First-principles data

RbAlO2 (rubidium aluminate) in Fd-3m / r²SCAN / volume 16.1 Å3/atom [experiment: volume = 15.47 Å³/atom (diffraction)]
InSr3P3 in Pnma / HSE06 / volume 27.7 Å3/atom [experiment: volume = 27.47 Å³/atom (diffraction)]
Cu2SiO3 in Cmc2_1 / r²SCAN / volume 11.9 Å3/atom
AlGaCu2Se2S2 in C2 / B3LYP / volume 21.3 Å3/atom
pyroxene-type GaBiO3 / HSE06 / volume 14.0 Å3/atom
Li2SnS3 in Cc / r2SCAN+rVV10 / volume 21.8 Å3/atom [experiment: Li2SnS3 (C2/c): volume = 18.06 Å³/atom (296 K, diffraction)]
CrW3B4 in Amm2 / r²SCAN / volume 10.0 Å3/atom
Ga2Pb2S5 in Pna2_1 / r²SCAN / volume 24.8 Å3/atom
CaSiO3 (monocalcium silicate) in I4_1/a / HSE06 / volume 11.0 Å3/atom [experiment: CaSiO3 (P-1): volume = 13.36 Å³/atom (diffraction)]
calcite-type InBO3 in R-3c / r2SCAN+rVV10 / volume 10.4 Å3/atom [experiment: volume = 10.36 Å³/atom (296 K, diffraction)]
WIn6O12 in R-3 / r²SCAN / volume 12.3 Å3/atom [experiment: volume = 12.19 Å³/atom (diffraction)]
Mo2SbS2 in P2_1/m / r²SCAN / volume 19.2 Å3/atom [experiment: volume = 18.68 Å³/atom (diffraction)]
PdNi2Se2 in I4/mmm / r²SCAN / volume 15.7 Å3/atom
InYS3 in Pnma / HSE06 / volume 22.0 Å3/atom
Y4NiS3 in P2/c / r²SCAN / volume 21.6 Å3/atom
In2CdSiAs4 in I-42m / HSE06+D3 / volume 25.1 Å3/atom
perovskite VYO3 in Pnma / r2SCAN+rVV10 / volume 11.1 Å3/atom [experiment: volume = 11.14 Å³/atom (diffraction)]
SnBaS3 in Pnma / r2SCAN+rVV10 / volume 24.5 Å3/atom
Pr2GeAs in Cmcm / vdW-DF-cx / volume 26.4 Å3/atom
BaY2Se4 in Pnma / r²SCAN / volume 29.1 Å3/atom
Ni8P3 in R-3c / r2SCAN+rVV10 / volume 10.4 Å3/atom
YScB2O6 in R-3 / r²SCAN / volume 10.9 Å3/atom
langasite-type ZrGa5La3O14 / r²SCAN / volume 13.4 Å3/atom
GaAgSeS in Cc / r²SCAN / volume 23.1 Å3/atom